DFT-PBEsol predicts that tetragonal TiTaAgCu2 [I4mm] has a density of states within about 0.2 eV of the Fermi energy of 0.965 states/eV per atom. DFT (LDA) gives a free-standing 2D crystal of SnTiS2Se2 a density of states within about 0.2 eV of the Fermi energy of 0.218 states/eV per atom. PET-MAD-S 1.6 (machine-learned potential) predicts that cubic ordered IrAl0.25Ga0.75 [Im-3m] has an enthalpy of formation of -0.59 eV per atom. DFT-PBEsol gives monoclinic BaH2Cu3V2O10 [C2/m] (-1% biaxial strain in the (010) plane) a longest Cu–neighbour distance in the first coordination sphere of 1.970 Å and a lattice strain perpendicular to the (010) planes of 1.325 %. DFT-PBE predicts that hexagonal InCuSc2O4 [P-6m2] has a V/N of 13.9 Å^3/atom. optB88-vdW predicts that tetragonal RhNi3Al4 [P4/mmm] has a density of states within about 0.2 eV of the Fermi energy of 0.350 states/eV per atom. DFT (r2SCAN) gives BaSrZr2O6 [P4/mmm] a theoretical lowest direct bandgap of 4.095 eV. GFN1-xTB (tight binding) gives wurtzite BP [P63mc] (-2% biaxial strain in the (0001) plane) an elastic strain energy of 13.44 meV/atom and an average of the two in-plane principal stresses (tension taken as positive) of -9.334 GPa. MACE-MPA-0 (machine-learned potential) predicts that Ga2NAs [P3m1] has a V/N of 17.3 Å^3/atom. GFN1-xTB (tight binding) gives monoclinic Ga6N5P [Cm] (+2% biaxial strain in the (001) plane) a V/N of 14.9 Å^3/atom. DFT-PBEsol gives cubic MnTi2O4 [Fd-3m] (+1% uniaxial strain along [001]) a density of states within about 0.4 eV of the Fermi energy of 0.519 states/eV per atom, a spin polarization ratio near the Fermi energy of -34.26 %, a max. atomic spin moment m_s of 4.079 μB, an elastic strain energy of 0.306 meV/atom and a uniaxial stress (tension positive) of 1.055 GPa. rigid-ion Morse (force field) predicts that GeSiO4 [P63] (+3% uniaxial strain along [0001], other dimensions held) (remark: doubtful) has an elastic strain energy of 10.66 meV/atom and a uniaxial stress (tension positive) of 5.949 GPa. DFT-PBE gives trigonal ZrTi2N3 [P-3m1] (-0.75% uniaxial strain along [0001]) a density of states within about 0.2 eV of the Fermi energy of 0.371 states/eV per atom, an elastic strain energy of 0.634 meV/atom and a uniaxial stress (tension positive) of -2.636 GPa. GW (G0W0@PBEsol) predicts that trigonal ordered In0.25Al0.75N [P3m1] has a theoretical bandgap energy of 2.60 eV. optB86b-vdW predicts that Sc3Ga2N5 [I4/mmm] has a V/N of 10.7 Å^3/atom. optB88-vdW predicts that TiWAs2 [Imm2] (+1% biaxial strain in the (010) plane) has a lowest optical phonon frequency at Γ (imaginary shown as negative) of 130.0 cm-1. DFT (r2SCAN) predicts that WMoP2Br2 [P-6m2] has a density of states within about 0.2 eV of the Fermi energy of 0.931 states/eV per atom. DFT (LDA) predicts that tetragonal Sr3Fe2O5Br2 [I4/mmm] (remark: not the ground state) has a density of states within about 0.4 eV of the Fermi energy of 0.351 states/eV per atom, a spin polarization ratio near the Fermi energy of -24.91 % and a max. atomic spin moment m_s of 2.916 μB. Experiment gives it an ordered moment of 4.08 μB (for Fe, 4 K, neutron powder diffraction). PET-OMat-S (machine-learned potential) predicts that tetragonal Fe2CoPt5 [P4/mmm] has a bulk modulus B_0 of 174 GPa. PET-OMat-S (machine-learned potential) gives rhombohedral ordered In0.2Al0.8P [R3m] (+0.5% uniaxial strain along [0001]) a V/N of 22.0 Å^3/atom. HSE06@PBE predicts that Li3AsO4 [Pmn21] (+0.5% biaxial strain in the (001) plane) has a theoretical lowest direct bandgap of 6.159 eV. WC gives tetragonal BaCaNb2O6 [P4/mmm] (remark: doubtful: it includes the strain energy of another functional's geometry) an enthalpy of formation of -3.02 eV per atom. DFT-PBE gives w-BN [P63mc] (+1.5% uniaxial strain along [0001]) a hole effective mass (harmonic mean over directions) of 0.686 m_0, an elastic strain energy of 4.050 meV/atom and a uniaxial stress (tension positive) of 14.19 GPa. DFT (r2SCAN) predicts that orthorhombic Pt2Ge [Pnma] has a V/N of 15.7 Å^3/atom.